{"formula": "GeSiO4", "sg": "P2_1", "case": "neutral oxygen monovacancy (site 1 of 4), relative to the pure elements, supercell of 24 atoms", "xc": "DFT (PBEsol)", "formation energy [eV]": 3.95}
{"formula": "Cu", "case": "neutral vacancy, relative to the pure elements, supercell of 27 atoms", "lab value": "Cu (Fm-3m): vacancy formation energy = 1.26 eV (by positron annihilation)", "xc": "DFT (PBEsol)", "formation energy [eV]": 1.15}
{"formula": "Sc2InN3", "sg": "I4/mmm", "case": "neutral nitrogen monovacancy (next to 1 In and 5 Sc), relative to the pure elements, supercell of 30 atoms", "xc": "DFT (LDA)", "remark": "doubtful: it includes the strain energy of another functional's geometry", "formation energy [eV]": 3.45}
{"formula": "TaNbAsP", "sg": "Imm2", "case": "neutral tantalum monovacancy, relative to the pure elements, supercell of 36 atoms", "xc": "DFT (PBE)", "remark": "doubtful: it includes the strain energy of another functional's geometry", "formation energy [eV]": 3.75}
{"formula": "InGaN2", "sg": "Cm", "case": "neutral gallium monovacancy (site 1 of 3), relative to the pure elements, supercell of 36 atoms", "xc": "PET-OMat-S (machine-learned potential)", "formation energy [eV]": 6.86}
{"formula": "GaAl5As6", "sg": "C2/m", "case": "neutral interstitial arsenic, relative to the pure elements, supercell of 36 atoms", "xc": "PBE+D4", "remark": "doubtful: it includes the strain energy of another functional's geometry", "formation energy [eV]": 1.15}
{"formula": "HfZr2TiO8", "sg": "I-4", "case": "neutral Zr vacancy (4-fold site), 24-atom cell, from the pure elements", "xc": "DFT (PBEsol)", "formation energy [eV]": 16.50}
{"formula": "Hg2STe", "sg": "P6_3mc", "case": "neutral sulfur monovacancy, relative to the pure elements, supercell of 32 atoms", "xc": "DFT (LDA)", "remark": "doubtful: it includes the strain energy of another functional's geometry", "formation energy [eV]": 1.77}
{"formula": "Ge3Si3N8", "sg": "P-6", "case": "neutral N vacancy (next to 3 Ge), 28-atom cell, from the pure elements", "xc": "DFT (PBEsol)", "remark": "doubtful", "formation energy [eV]": 3.13}
{"formula": "H2CdO2", "sg": "P-3m1", "case": "neutral Li interstitial, 30-atom cell, from the pure elements", "xc": "PBE+D3", "remark": "doubtful: it includes the strain energy of another functional's geometry", "formation energy [eV]": -0.76}
{"formula": "CdHgSSe", "sg": "R3m", "case": "neutral mercury monovacancy, relative to the pure elements, supercell of 28 atoms", "xc": "PET-OMat-S (machine-learned potential)", "formation energy [eV]": 2.47}
{"formula": "MgGeO3", "sg": "R32", "case": "neutral interstitial oxygen, relative to the pure elements, supercell of 40 atoms", "xc": "revTPSS", "remark": "doubtful: it includes the strain energy of another functional's geometry", "formation energy [eV]": 2.45}
{"formula": "WMoO4", "sg": "P-6m2", "case": "neutral oxygen monovacancy (next to 3 Mo), relative to the pure elements, supercell of 24 atoms", "xc": "DFT (LDA)", "remark": "doubtful: it includes the strain energy of another functional's geometry", "formation energy [eV]": 5.19}
{"formula": "Pd2Si", "sg": "P31m", "case": "neutral silicon monovacancy (site 2 of 2), Si-rich environment, 27 atoms per supercell", "xc": "DFT (PBEsol)", "remark": "doubtful", "formation energy [eV]": 2.99}
{"formula": "MnPtSb", "sg": "F-43m", "case": "neutral Pt-on-Sb antisite, 24-atom cell, from the pure elements", "xc": "WC", "remark": "doubtful: it includes the strain energy of another functional's geometry", "formation energy [eV]": 1.73}
{"formula": "Sr3CaHF7", "sg": "Amm2", "case": "neutral fluorine monovacancy (site 4 of 5), relative to the pure elements, supercell of 24 atoms", "xc": "SevenNet-l3i5 (machine-learned potential)", "formation energy [eV]": 6.09}
{"formula": "TiSnS3Se", "sg": "P3m1", "case": "neutral tin-on-titanium antisite, relative to the pure elements, supercell of 24 atoms", "xc": "r2SCAN+D3(BJ)", "formation energy [eV]": 3.19}
{"formula": "alpha-HfNBr", "case": "neutral bromine monovacancy, relative to the pure elements, supercell of 24 atoms", "xc": "optB88-vdW", "remark": "doubtful: it includes the strain energy of another functional's geometry", "formation energy [eV]": 4.42}
{"formula": "Co4NiSi10", "sg": "P-1", "case": "neutral Si vacancy (site 5 of 5), 30-atom cell, from the pure elements", "xc": "DFT (LDA)", "remark": "doubtful: it includes the strain energy of another functional's geometry", "formation energy [eV]": 2.78}
{"formula": "MoCoNi3Si7", "sg": "R3m", "case": "neutral Mo-on-Si antisite (site 7 of 7), 36-atom cell, from the pure elements", "xc": "DFT (r2SCAN)", "formation energy [eV]": 1.27}
{"formula": "Ir4ZnAlB4", "sg": "C2/m", "case": "neutral iridium monovacancy (site 1 of 2), relative to the pure elements, supercell of 30 atoms", "xc": "PET-OMat-S (machine-learned potential)", "remark": "doubtful: it relaxed to a cell whose proportions differ from the given one's by over 8%", "formation energy [eV]": 2.58}
{"formula": "MnB2", "sg": "P6/mmm", "case": "neutral manganese monovacancy, B-rich environment, 24 atoms per supercell", "xc": "DFT (PBE)", "remark": "doubtful: it includes the strain energy of another functional's geometry", "formation energy [eV]": 0.35}
{"formula": "CaLaCd2", "sg": "Fm-3m", "case": "neutral lanthanum-on-cadmium antisite, relative to the pure elements, supercell of 32 atoms", "xc": "DFT (r2SCAN)", "formation energy [eV]": 1.90}
{"formula": "Cu7Zn", "sg": "P2/m", "case": "neutral zinc monovacancy, Zn-rich environment, 32 atoms per supercell", "xc": "vdW-DF2", "remark": "doubtful: it includes the strain energy of another functional's geometry", "formation energy [eV]": 0.14}
{"formula": "In3GaO6", "sg": "R3", "case": "neutral indium monovacancy (site 1 of 3), relative to the pure elements, supercell of 40 atoms", "xc": "DFT (PBE)", "formation energy [eV]": 8.13}
{"formula": "CsBe2BO3F2", "sg": "R32", "case": "neutral Be interstitial, 36-atom cell, from the pure elements", "xc": "DFT (r2SCAN)", "remark": "doubtful: it includes the strain energy of another functional's geometry", "formation energy [eV]": 3.39}
{"formula": "Hf4S2Se3Te3", "sg": "P3m1", "case": "neutral hafnium monovacancy (site 4 of 4), relative to the pure elements, supercell of 36 atoms", "xc": "PBE+D3(BJ)", "formation energy [eV]": 4.67}
{"formula": "KLiAgI3", "sg": "Pmm2", "case": "neutral K-on-Ag antisite, 24-atom cell, from the pure elements", "xc": "DFT (LDA)", "formation energy [eV]": -2.45}
{"formula": "Sc4C3N", "sg": "Pm-3m", "case": "neutral interstitial carbon, relative to the pure elements, supercell of 32 atoms", "xc": "DFT (PBEsol)", "remark": "doubtful", "formation energy [eV]": -1.05}
{"formula": "Sn4Si4C5Ge3", "sg": "Pm", "case": "neutral Si vacancy (site 2 of 4), 32-atom cell, from the pure elements", "xc": "DFT (PBEsol)", "formation energy [eV]": 0.86}
{"formula": "Ti2ZnSn", "sg": "Pmmm", "case": "neutral titanium monovacancy, relative to the pure elements, supercell of 32 atoms", "xc": "DFT (r2SCAN)", "remark": "doubtful: it includes the strain energy of another functional's geometry", "formation energy [eV]": 1.41}
{"formula": "Ga5AlAs6", "sg": "P1", "case": "neutral Al-on-Ga antisite (site 3 of 5), 24-atom cell, from the pure elements", "xc": "PET-MAD-S 1.6 (machine-learned potential)", "formation energy [eV]": -0.33}